Compound & Symmetry & Functional & Remark & Result & expt. \\
\hline
HfMnF$_{6}$ & Fm$\bar{3}$m, No. 225 & r2SCAN+U+rVV10 & - & formation enthalpy -3.63 eV/atom & - \\
Hg$_{2}$ZrGeTe & P4/nmm, No. 129 & r2SCAN & - & calculated band gap 0.00 eV & - \\
GdLu3S6 & P21/m & PBE & - & highest magnetic moment on any atom 6.90 μB; saturation magnetic polarisation J$_{s}$ 0.00 T; energy gain of the FM state over the most stable alternative spin configuration -1 meV per magnetic atom & - \\
PtBiBr & F$\bar{4}$3m, No. 216 & r2SCAN+rVV10 & - & formation enthalpy -0.35 eV/atom & - \\
ZnCePO & R$\bar{3}$m, No. 166 & r2SCAN & - & formation enthalpy -2.05 eV/atom & - \\
Fe$_{2}$SrSb$_{2}$ & I4/mmm, No. 139 & r2SCAN & - & formation enthalpy -0.34 eV/atom & - \\
ZnCdMg$_{2}$S$_{4}$ & Pm, No. 6 & HSEsol & - & magnetic moment 0.00 μ_B/atom & - \\
NiMg$_{3}$S$_{4}$ & Pm$\bar{3}$m, No. 221 & r2SCANh & - & calculated smallest direct band-gap energy E$_{g}$,dir 2.69 eV; ρ$_{calc}$ 3.22 g/cc & - \\
BeZrB & P6$_{3}$/mmc, No. 194 & r2SCAN & - & magnetic moment 0.00 μ_B/atom & - \\
Fe$_{4}$RbCsO$_{8}$ & R3, No. 146 & r2SCAN & - & magnetic moment 0.14 μ_B/atom & - \\
NiLuO$_{3}$ & R3, No. 146 & r2SCAN+U & - & calculated band gap 0.34 eV & - \\
Nb$_{3}$CuSe$_{6}$ & P$\bar{6}$2m, No. 189 & r2SCAN+rVV10 & the magnetic order is undecided & magnetic moment 0.06 μ_B/atom & - \\
Mg(OH)$_{2}$·H$_{2}$O & C2, No. 5 & vdW-DF-cx & - & magnetic moment 0.00 μ_B/atom & - \\
VMn$_{2}$N$_{4}$ & Fd$\bar{3}$m, No. 227 & r2SCAN & - & average volume per atom 9.8 Å3/atom & - \\
Eu3(AsO4)2 & R-3m & the Hubbard-I limit (on PBEsol, with multiplets scaled to measurement) & - & Hubbard-I f-ion valence 2 & - \\
NiGe$_{2}$ & Cmce, No. 64 & r2SCAN & - & calculated band gap 0.00 eV & - \\
CoK$_{2}$IO$_{6}$ & I4/mmm, No. 139 & r2SCAN+rVV10 & - & average volume per atom 12.1 Å3/atom & - \\
Pd$_{2}$Ru & P$\bar{3}$m1, No. 164 & PBE & - & ρ$_{calc}$ 11.73 g/cc; energy above the lowest-energy combination of other phases 36 meV/atom; cohesive energy 4.69 eV/atom; electronic density of states at the Fermi level N(E$_{F}$) 1.87 per eV per atom & - \\
S$_{2}$I$_{6}$O$_{7}$Cl$_{4}$ & P1, No. 1 & r2SCAN+D4 & - & formation enthalpy -0.61 eV/atom & - \\
FeCuRb$_{2}$Cl$_{6}$ & I4/mmm, No. 139 & r2SCAN+U+rVV10 & - & highest magnetic moment on any atom 3.49 μB; saturation magnetic polarisation J$_{s}$ 0.15 T & - \\
Ta$_{3}$Na$_{2}$Se$_{9}$ & Imm2, No. 44 & r2SCAN & - & magnetic moment 0.00 μ_B/atom & - \\
NiS$_{2}$ & Pnnm, No. 58 & HSE06+D3 & - & highest magnetic moment on any atom 1.47 μB; saturation magnetic polarisation J$_{s}$ 0.00 T; energy gain of the FM state over the most stable alternative spin configuration -73 meV per magnetic atom & NiS2 (phase not stated): ordered moment = 1.17 μB (for Ni, composite of 1.0 and 0.6 muB components, below weak-ferromagnetic transition, non-unique structure, neutron diffraction) \\
AlWF6 & P-1 & r2SCAN+U & - & magnetic moment 0.00 μ_B/atom & - \\
NiTa$_{3}$Se & P4/mmm, No. 123 & r2SCAN+rVV10 & - & formation enthalpy -0.38 eV/atom & - \\